Within r2SCAN+SOC, a 2D sheet of GaS (+2.4% biaxial strain in its plane) (remark: without LO-TO splitting) is found to have a maximum zone-center phonon frequency (no LO-TO splitting) of 348 cm^-1.
tetragonal La$_{2}$AlRuSe$_{6}$ (P4/mmm) was studied in MACE-MPA-0 (machine-learned potential) (remark: without LO-TO splitting), where its maximum zone-center phonon frequency (no LO-TO splitting) equals 322 cm^-1.
4H-Ge (P6$_{3}$/mmc) (+2.4% biaxial strain in the (0001) plane) was studied in GGA-PBE (remark: without LO-TO splitting), where its maximum zone-center phonon frequency (no LO-TO splitting) equals 263 cm^-1. Experimentally, unstrained Ge (diamond cubic, Fd-3m) has a highest zone-centre phonon of 300.5 cm⁻¹ (300 K, micro-Raman spectroscopy).
Within PET-OMat-S (machine-learned potential), orthorhombic Pb$_{2}$FeNbO$_{6}$ (Amm2) (remark: without LO-TO splitting) is found to have a maximum zone-center phonon frequency (no LO-TO splitting) of 672 cm^-1.
Within GGA-PBEsol, orthorhombic ordered Si$_{0.5}$Ge$_{0.5}$ (Pmma) (+3.6% shear strain between [010] and [100]) (remark: without LO-TO splitting) is found to have a maximum zone-center phonon frequency (no LO-TO splitting) of 479 cm^-1. In experiments on Si0.5Ge0.5 (diamond-type random alloy, Fd-3m), the highest zone-centre phonon is 490 cm⁻¹ (film, 300 K, Raman scattering).
A 2D sheet of HfSSe was studied in GGA-PBE (remark: without LO-TO splitting), where its maximum zone-center phonon frequency (no LO-TO splitting) equals 301 cm^-1.
Within GFN1-xTB (tight binding), wurtzite InP (+1.6% uniaxial strain along [1-100], other dimensions held) (remark: without LO-TO splitting) is found to have a maximum zone-center phonon frequency (no LO-TO splitting) of 328 cm^-1. Measurements on unstrained InP (zincblende, F-43m) find a highest zone-centre phonon of 308.2 cm⁻¹ (4.2 K, quoted from earlier work).
Within r²SCAN, orthorhombic RuAl$_{2}$ (Fddd) (-2% uniaxial strain along [100]) (remark: without LO-TO splitting) is found to have a maximum zone-center phonon frequency (no LO-TO splitting) of 486 cm^-1.
Within GGA-PBE, cubic Ag2O (Pn-3m) (+3.6% shear strain between [001] and [110]) (remark: without LO-TO splitting) is found to have a maximum zone-center phonon frequency (no LO-TO splitting) of 518 cm^-1. In the lab, unstrained Ag2O (Pn-3m) shows a highest zone-centre phonon of 540 cm⁻¹ (powder, 300 K, far-infrared absorption).
monoclinic MoTiCr$_{2}$N$_{4}$ (P2/m) was studied in MACE-MPA-0 (machine-learned potential) (remark: without LO-TO splitting), where its maximum zone-center phonon frequency (no LO-TO splitting) equals 461 cm^-1.
Within GGA-PBE, hexagonal Cu$_{2}$SnPd (P-6m2) (remark: without LO-TO splitting) is found to have a maximum zone-center phonon frequency (no LO-TO splitting) of 260 cm^-1.
Within PET-OMAD-S+D3(BJ) (machine-learned potential), hexagonal InTe (P6$_{3}$/mmc) (remark: without LO-TO splitting) is found to have a maximum zone-center phonon frequency (no LO-TO splitting) of 209 cm^-1.
rhombohedral ordered In$_{0.5}$Al$_{0.5}$As$_{0.5}$Sb$_{0.5}$ (R3m) was studied in PET-OMAD-S (machine-learned potential) (remark: without LO-TO splitting), where its maximum zone-center phonon frequency (no LO-TO splitting) equals 339 cm^-1.
monoclinic RhAg$_{3}$Sn$_{4}$ (P2/m) was studied in PET-OMAD-S (machine-learned potential) (remark: without LO-TO splitting), where its maximum zone-center phonon frequency (no LO-TO splitting) equals 218 cm^-1.
Within PET-OMAD-S+D3(BJ) (machine-learned potential), hexagonal Zn$_{3}$Se$_{2}$Te (P6$_{3}$mc) (remark: without LO-TO splitting) is found to have a maximum zone-center phonon frequency (no LO-TO splitting) of 245 cm^-1.
Al8Cu2PtRu (C222) was studied in PET-MAD-S 1.6 (machine-learned potential) (remark: without LO-TO splitting), where its maximum zone-center phonon frequency (no LO-TO splitting) equals 353 cm^-1.
Within SevenNet-0 (machine-learned potential), rhombohedral ordered K$_{0.5}$Li$_{0.5}$Ta$_{0.5}$Nb$_{0.5}$O$_{3}$ (R3) (remark: without LO-TO splitting) is found to have a maximum zone-center phonon frequency (no LO-TO splitting) of 898 cm^-1.
cubic CuRuRhNi (F-43m) was studied in PET-OMat-S (machine-learned potential) (remark: without LO-TO splitting), where its maximum zone-center phonon frequency (no LO-TO splitting) equals 215 cm^-1.
Within PET-MAD-S 1.6 (machine-learned potential), LaAu2Si2 (I4/mmm) (remark: without LO-TO splitting) is found to have a maximum zone-center phonon frequency (no LO-TO splitting) of 477 cm^-1.
tetragonal ordered Ba$_{0.5}$Ca$_{0.5}$TiO$_{3}$ (P4mm) was studied in rigid-ion Morse (force field) (remark: doubtful; without LO-TO splitting), where its maximum zone-center phonon frequency (no LO-TO splitting) equals 764 cm^-1.
Within GFN1-xTB (tight binding), Al4GaInAs6 (P3m1) (remark: without LO-TO splitting) is found to have a maximum zone-center phonon frequency (no LO-TO splitting) of 368 cm^-1.
Within PET-OMat-S (machine-learned potential), cubic KLaFeTaO$_{6}$ (F-43m) (remark: without LO-TO splitting) is found to have a maximum zone-center phonon frequency (no LO-TO splitting) of 833 cm^-1.
Within MACE-MPA-0 (machine-learned potential), trigonal B$_{3}$PAsSb (P3m1) (remark: without LO-TO splitting) is found to have a maximum zone-center phonon frequency (no LO-TO splitting) of 585 cm^-1.
Within GGA-PBE, cubic ScLiSn (F-43m) (remark: without LO-TO splitting) is found to have a maximum zone-center phonon frequency (no LO-TO splitting) of 440 cm^-1.